delta-Al$_{3}$Pd$_{2}$, biaxially strained by +2% in the (11$\bar{2}$0) plane, cell otherwise fixed / r2SCAN meta-GGA / mean distance to the nearest neighbour 2.580 Å / shortest distance from Pd to its first shell of neighbours 2.580 Å / longest distance from Pd to its first shell of neighbours 2.986 Å
trigonal Al$_{5}$GaSbAs$_{5}$ (P3m1) / WC / volume 23.9 Å³ per atom
tetragonal ZnCu$_{2}$Pd$_{2}$ (I4/mmm) / HSE06 hybrid DFT (remark: without LO-TO splitting) / highest zone-center phonon frequency 210 cm⁻¹
Ti4ZnAlN2 (P-6m2) / r2SCAN meta-GGA / resistivity at 300 K 44.3 μΩ cm
Ag2Ga2SeSTe2 (C2), -0.5% biaxial strain in the (001) plane / r2SCAN meta-GGA (remark: without LO-TO splitting) / highest zone-center phonon frequency 322 cm⁻¹
tetragonal ordered SrI$_{0.5}$Br$_{1.5}$ (P$\bar{4}$m2) / TASK (remark: doubtful) / hole mass (harmonic mean over directions) 0.869 m_e
tetragonal GaAuNi$_{2}$ (P4/mmm), +1.2% isotropic strain within the (001) plane / r2SCAN-L / density of states within about 0.2 eV of the Fermi level 0.424 states/eV per atom / mean Fermi velocity 2.395 10⁵ m/s / energy relative to the unstrained cell 1.096 meV/atom / mean in-plane stress, positive in tension 1.965 GPa
monoclinic ordered Ba$_{2}$MgSb$_{1.5}$As$_{0.5}$ (Cm) / r2SCAN meta-GGA / mean electron effective mass 0.39 electron masses
cubic FeRuZrSc (F$\bar{4}$3m) / DFT (PBEsol) / elastic constant C44 58.02 GPa / Poisson's ratio (Hill average) 0.308 / longitudinal speed of sound in a polycrystal 5.826 km/s / transverse speed of sound in a polycrystal 3.066 km/s / elastic Debye temperature 408.2 K
cubic IrPTe (P2$_{1}$3) / HSE06 hybrid DFT / theoretical band gap 1.53 eV
2H-molybdenum ditelluride (P6$_{3}$/mmc), under uniaxial strain of -1% in the [1$\bar{1}$00] direction / rVV10 (remark: without LO-TO splitting) / highest zone-center phonon frequency 274 cm⁻¹ [measured: unstrained MoTe2 (P63/mmc): highest zone-centre phonon = 290 cm⁻¹ (micro-Raman)]
rhombohedral zinc hexafluorosilicate (ZnSiF$_{6}$) (R$\bar{3}$) / HSE06 hybrid DFT / theoretical band gap 8.43 eV
trigonal Ca$_{2}$BaP$_{2}$ (P$\bar{3}$m1), under uniaxial strain of -1.5% in the [11$\bar{2}$0] direction / SCAN / theoretical smallest direct gap 1.755 eV
trigonal AlIn$_{2}$N$_{3}$ (P3m1), -3% isotropic strain within the (0001) plane / DFT (PBEsol) / energy relative to the unstrained cell 24.89 meV/atom / mean in-plane stress, positive in tension -9.894 GPa
tetragonal NbBaNO$_{2}$ (P4mm) / HSE06 hybrid DFT / theoretical smallest direct gap 3.289 eV
cubic In$_{2}$Co$_{6}$CN (Fm$\bar{3}$m) / DFT (PBEsol) / density of states within about 0.4 eV of the Fermi level 0.859 states/eV per atom / spin polarisation near the Fermi level -19.20 % / shear modulus (Hill average) 104.7 GPa / Young's modulus (Hill average) 272.5 GPa / highest zone-centre vibration of the computed cell 683.6 cm⁻¹ / largest spin moment on one atom 0.732 μB
tetragonal TiHf$_{2}$Li (P4/mmm) / DFT (PBEsol) (remark: without LO-TO splitting) / highest zone-center phonon frequency 365 cm⁻¹
tetragonal In$_{5}$CuY (P4/mmm) / LAK (remark: doubtful: it includes the strain energy of another functional's geometry) / formation energy -0.25 eV per atom
tetragonal RhIrMo$_{2}$ (P4/mmm), +0.8% isotropic strain within the (001) plane / r2SCAN meta-GGA (remark: without LO-TO splitting) / highest zone-center phonon frequency 195 cm⁻¹
trigonal TeSbBr (P3m1) / PBE0 / theoretical smallest direct gap 1.980 eV
ZrAl2 (P6/mmm), -4.5% uniaxial strain along [1-100] / DFT (PBEsol) / density of states within about 0.2 eV of the Fermi level 0.373 states/eV per atom / mean Fermi velocity 6.418 10⁵ m/s / uniaxial stress, positive in tension -9.861 GPa
rhombohedral Au$_{2}$PtBa$_{3}$Sb$_{3}$ (R32), constrained to the Ba$_{3}$PtAu$_{2}$As$_{3}$ lattice / HSE06 hybrid DFT / theoretical band gap 0.00 eV
Sr2Mg2Ag4AlIn3 (Cm) / HSE06 hybrid DFT / volume 24.7 Å³ per atom
tetragonal Al$_{3}$Ga$_{2}$Ta (P$\bar{4}$m2) / PET-OMat-S (machine-learned potential) / volume 17.2 Å³ per atom